Computed values

GaAlSb2 [R3m] by WC -> calculated smallest direct gap 0.315 eV
ZnSiO3 [Ibam], started as Ibam by HSE06+D4 -> calculated smallest direct gap 5.421 eV
hexagonal lithium iodide, (0001) plane strained biaxially by -1.2% by TPSS -> calculated smallest direct gap 4.737 eV; vs observed: LiI (P63mc): optical gap 6.12 eV (film, exciton spectrum)
TiO2 [P42/nmc], on the lattice of ZrO2 by HSEsol -> calculated smallest direct gap 3.473 eV; vs observed: unstrained TiO2 (anatase, I41/amd): smallest direct gap 3.5 eV
Cs2PbGeO4 [C2] by LDA -> calculated smallest direct gap 2.421 eV
B4N3P [Cm] by WC -> calculated smallest direct gap 1.869 eV
Hf2BiLiO6 [P4/mmm] by HSE06@PBE -> calculated smallest direct gap 3.971 eV
NaH2As3O9 [P-1] by PBEsol -> calculated smallest direct gap 2.803 eV